Calculated properties

crystal; space group; system; experiment; method; remark; result
RbBr; R3m; -; -; DFT (LDA); -; average electron effective mass 0.35 m_0
TaNbZn4Tl2; P4/mmm; -; -; OFR2; -; near-Fermi-level density of states (DOS, window half-width ≈ 0.4 eV) 0.300 states/eV per atom
LuHI2; P63/mmc; -; -; HSE12s; -; "calculated direct gap E_g,dir 4.079 eV; hole effective mass (harmonic mean over directions) 1.175 m_0"
Ba4SbTe2I; I4/mmm; -; -; DFT (r2SCAN); -; B_0 27 GPa
Al7PAs6; R3m; (0001) biaxial strain, ε = -1%; -; DFT (LDA); -; calculated direct gap E_g,dir 2.001 eV
Nb10Ga7; P-31m; -; -; DFT (PBEsol); -; lowest optical-branch frequency at the BZ center (negative for an imaginary mode) 80.86 cm⁻¹
TiTa2NbS8; P2/m; +1.8% shear deformation between [100] and [001]; -; HSE06+D3(BJ); -; calculated bandgap energy 0.00 eV
Y3NbO7; Cmcm; +1.6% biaxial strain in the (001) plane; -; DFT (r2SCAN); -; calculated bandgap energy 3.35 eV
Cr; Im-3m; -; band gap 0 eV (a metal, no gap); hybrid DFT (HSE06); -; calculated bandgap energy 0.00 eV
YB6; Pm-3m; -; Debye temperature 706 K (CaB6-type cubic, single crystal, calorimetric, low-temperature specific heat); hybrid DFT (HSE06); -; "C33 485.4 GPa; C44 41.72 GPa; ν_VRH 0.288; longitudinal sound speed in the polycrystalline material 8.938 km s⁻¹; polycrystalline transverse sound velocity 4.880 km s⁻¹; Debye temperature from elastic constants 759.4 K"
In5Ga2As2Sb5; R3m; at 3 GPa; -; PET-OMat-S (machine-learned potential); -; average volume per atom 30.7 Å^3/atom
BaPrAlO4; Fmm2; -; -; PBEsol+SOC; -; magnetization M 0.28 μ_B/atom
HfZr4CN4; R3m; -; -; DFT (PBEsol); -; formation energy per atom -1.78 eV/atom
VZnCd2Ga3; C2/m; -; -; SevenNet-l3i5 (machine-learned potential); -; formation energy per atom -0.02 eV/atom
Co7Ni; Fm-3m; -; -; EAM (force field); -; average volume per atom 11.1 Å^3/atom
Mo2NbSnS8; Amm2; -; -; HSE12; -; near-Fermi-level density of states (DOS, window half-width ≈ 0.4 eV) 0.205 states/eV per atom
C10H10I4N2Pt; C2/m; -; -; evGW0@r2SCAN; -; calculated bandgap energy 2.36 eV
C24H16; P21; at 2 GPa; C24H16 (P21): optical gap 2.21 eV (film, UV-vis absorption onset); HISS; -; calculated bandgap energy 1.38 eV
BaSr2Ti3O9; P-3m1; under uniaxial strain of +2.4% in the [11-20] direction; -; SevenNet-0 (machine-learned potential); -; "strain energy 5.449 meV atom⁻¹; uniaxial stress (tension positive) 5.777 GPa"
Fe5Pt3; I4/mmm; -; -; hybrid DFT (HSE06); doubtful: the run may have ended in a false, metastable or unconverged electronic or spin state; lowest optical-branch frequency at the BZ center (negative for an imaginary mode) -446.4 cm⁻¹
In2O2Te; I4/mmm; -; -; DFT (PBEsol); -; average volume per atom 17.3 Å^3/atom
Co3Zn4; R-3m; -; -; DFT (PBEsol); without LO-TO splitting; highest optical phonon frequency at Γ 251 cm⁻¹
PdCrO4; Cmmm; collinear up-up-down state; -; DFT (r2SCAN); doubtful; ΔE relative to the FM-initialised state 7.825 meV per Cr atom
HfCo3Si4; Pm; -; -; DFT (PBEsol); -; average Co-site bond length (first coordination sphere) 2.360 angstrom